Simulation summary

PBEsol run on tetragonal ordered Sc0.5In0.5N (space group P4/mmm, tetragonal) finished: mean atomic volume = 11.9 Å³ per atom
PBEsol run on cubic BaF2 (space group Fm-3m, cubic) finished: K0 = 63 GPa; vs observed: bulk modulus = 58.4 GPa (298 K, adiabatic, from single-crystal elastic constants, ultrasonic)
r2SCAN run on rutile SnO2, +1% uniaxial strain along [001] finished: calculated minimum vertical band gap = 1.599 eV; vs observed: unstrained SnO2 (P42/mnm): band gap = 3.6 eV (300 K, optical)
r2SCAN run on TiNbCo6 (space group P-6m2) (remark: without LO-TO splitting) finished: highest phonon wavenumber at q = 0 (without LO–TO splitting) = 310 cm⁻¹
PBE run on tetragonal intermetallic HfRhCoAl (space group P4mm, tetragonal) finished: enthalpy of formation = -0.71 eV per atom
PET-MAD-S 1.6 (machine-learned potential) run on gamma-TiAl (space group P4/mmm, tetragonal) finished: lowest zone-centre optic mode frequency (negative when imaginary) = 293.9 cm⁻¹
SevenNet-l3i5 (machine-learned potential) run on trigonal calcium zinc antimonide CaZn2Sb2 (space group P-3m1, trigonal), -1% biaxial strain in the (0001) plane finished: elastic strain energy = 1.173 meV/atom, average in-plane stress (tensile positive) = -0.718 GPa
r2SCAN run on tetragonal intermetallic Zr2Ag (space group I4/mmm, tetragonal) finished: mean atomic volume = 21.3 Å³ per atom; vs observed: volume = 21.08 Å³/atom (diffraction)
MACE-MPA-0 (machine-learned potential) run on B1 NbC finished: enthalpy of formation = -0.55 eV per atom; vs observed: formation enthalpy = -0.715 eV/atom (298 K)
PBEsol run on trigonal Hf2NbCN2 (space group P-3m1, trigonal) (remark: without LO-TO splitting) finished: highest phonon wavenumber at q = 0 (without LO–TO splitting) = 647 cm⁻¹
PET-OMAD-S (machine-learned potential) run on tetragonal intermetallic TaMo2 (space group I4/mmm, tetragonal) finished: mean atomic volume = 16.0 Å³ per atom
HSE06 run on antifluorite Na2S (space group Fm-3m), at 3 GPa finished: calculated minimum vertical band gap = 3.866 eV